1. Fe<sub>4</sub>Ir<sub>3</sub>Ru in #139: r2SCAN Drude plasma frequency 3.37 eV, root mean square (RMS) electron velocity on the Fermi surface 4.43 ×10⁵ m/s, ρλ 19.8 ×10⁻¹⁶ Ω m², minimum unscreened plasma frequency 3.03 eV, max. plasma freq. 3.53 eV, resistivity–mean free path product along the best axis 18.0 ×10⁻¹⁶ Ω m²
2. Cl<sub>6</sub>Sn<sub>2</sub>V in #14: r2SCAN+U+rVV10 magnitude of m<sub>s</sub>(V) with SOC 2.46 Bohr magnetons
3. AuPdW in #129: r2SCAN unscreened Drude plasma frequency ħω_p 6.00 eV, minimum unscreened plasma energy over polarizations 4.06 eV, position of the lowest plasmon resonance 21.01 eV, −ε′/ε″ (633 nm) 0.39, solar absorptance α<sub>s</sub> (opaque) 34 %, luminous transmittance T<sub>lum</sub> for a 10 nm thin film 20 %
4. clinosafflorite (As<sub>2</sub>Co): r2SCAN energy offset between the first and second valence bands 0.43 eV
5. InNTiZr<sub>2</sub> in #123: r2SCAN elastic constant C<sub>11</sub> 234 GPa, elastic constant C<sub>12</sub> 113 GPa, elastic constant C<sub>13</sub> 91.4 GPa, elastic constant C<sub>33</sub> 292 GPa, elastic constant C<sub>44</sub> 81.9 GPa, elastic constant C<sub>66</sub> 14.2 GPa
6. B<sub>3</sub>TaV in #63: r2SCAN CIELAB lightness L* 80, a* coordinate in CIELAB color space 0.00, color parameter b* 6, colour coordinate C* (CIELAB) 6
7. O<sub>3</sub>SiSr in #19: r2SCAN principal component of the electric field gradient at the strontium site 6.16 ×10²¹ V/m², η<sub>Q</sub>(Sr) 0.28, size of the Sr NMR quadrupolar coupling C<sub>Q</sub> 45.4 MHz, highest zero-field quadrupole resonance frequency of the Sr nuclei 7.52 MHz, principal component of the electric field gradient at the silicon site -4.62 ×10²¹ V/m², η<sub>Q</sub>(Si) 0.82
8. vacancy-ordered layered perovskite Bi<sub>2</sub>Br<sub>9</sub>Cs<sub>3</sub>: HSE06 theoretical minimum direct band gap 3.14 eV, theoretical SOC-corrected band gap 2.23 eV, theoretical direct band gap with SOC 2.40 eV [expt.: band gap 2.59 eV (undoped), optical gap 2.46 eV (layered vacancy-ordered perovskite, powder, UV-vis reflectance)]
9. CrMnFe in P3m1: r2SCAN mean ε2 over 800–2500 nm (interband only, no Drude term) 38
10. At<sub>6</sub>Fr<sub>2</sub>Ta in #139: r2SCAN+rVV10 cell volume per atom 46.1 Å³ per atom
11. Ba<sub>12</sub>InSi<sub>5</sub> in #71: r2SCAN number of 3p electrons per silicon atom in filled states 4.0, barycentre of the filled part of the Si 3p band referenced to the Fermi energy -1.25 eV
12. FNNa in #14: r2SCAN NN N–N separation 1.09 Å, nearest-neighbour Na–F distance 2.27 Å
13. Cl<sub>5</sub>In<sub>2</sub>MnNa in #36: HSE06 theoretical band gap E<sub>g</sub> 3.18 eV
14. Ca<sub>5</sub>Pd<sub>6</sub>Sn<sub>6</sub> in #229: r2SCAN E<sub>f</sub> -0.78 eV per atom
15. Ni<sub>2</sub>Y<sub>3</sub> in #65: r2SCAN number of 4d electrons per yttrium atom in filled states 2.1, barycentre of the filled part of the Y 4d band referenced to the Fermi energy -1.66 eV, number of 3d electrons per nickel atom in filled states 8.9, barycentre of the filled part of the Ni 3d band referenced to the Fermi energy -1.87 eV
16. SrCeCuTe3 in No. 63: r2SCAN+rVV10 E<sub>f</sub> -1.42 eV per atom